## Heusler Pd2ZrAl [Fm-3m, No. 225]
r2SCAN+D3 results
formation energy: -0.83 eV/atom

## Ni31Si12 [P321, No. 150]
DFT-PBEsol results
formation energy: -0.55 eV/atom
observed: formation enthalpy = -1850 kJ/mol

## parawollastonite-type CdSiO3
PBE0 results
volume: 12.8 Å³/atom
observed: volume = 12.62 Å³/atom (293 K, diffraction)

## Ba2GdInSe5 [Cmc21, No. 36]
vdW-DF-cx results
remark: in its own antiferromagnetic order
net magnetic moment: 0.00 μB/atom

## ilmenite FeTiO3 [R-3, No. 148]
optB88-vdW results
formation energy: -2.47 eV/atom
observed: formation enthalpy = -295.55 kcal/mol (298 K)

## yellow-phase CsSnI3 [Pnma, No. 62], r2SCAN+rVV10 optimized structure
DD-RSH-CAM with spin-orbit coupling results
calculated least direct gap: 3.18 eV

## SmScO3 [Pnma, No. 62]
HSEsol results
formation energy: -3.77 eV/atom

## MnGeO3 [Pbca, No. 61]
r2SCAN+D3 results
remark: D3 may have made this false
calculated band gap: 1.14 eV